Simulation summary

- rhombohedral WS2: PBE+D3(BJ) volume 17 Å³/atom; vs measured: volume 17.74 Å³/atom (diffraction)
- Na3KI4 [Pm-3m], Te replacing I (Te_I) (next to 6 Na), 1-in-16 replacement: mBJ net spin moment of the cell 1 μB, largest spin moment on one atom 0.465 μB
- Zn2HgMgS4 [P3m1], N replacing S (N_S) (next to 1 Hg and 3 Zn), 25% N doping: GGA-PBEsol lattice constant a 3.667 Å, lattice constant c 13.03 Å, mean distance from the doped site to its 4 nearest neighbours 2.142 Å, change in volume per atom -11.87 %
- B1 ZrN: optB88-vdW density of states within about 0.4 eV of the Fermi level 0.318 states/eV per atom
- CdPb4Te5 (110) [I4/m], 14.2 Å thick layer: r²SCAN surface energy 0.3 J/m2
- NbCrC2 [R-3m]: GGA-PBEsol density of states within about 0.4 eV of the Fermi level 0.568 states/eV per atom, spin polarisation near the Fermi level 33.08 %, largest spin moment on one atom 1.730 μB
- MoWS3Se [Cm], nanosheet, 2 ML: r2SCAN+D3(BJ) theoretical smallest direct gap 1.406 eV
- CoCrFeO4 [Imma]: SevenNet-0 (machine-learned potential) (remark: not the ground state) volume 11 Å³/atom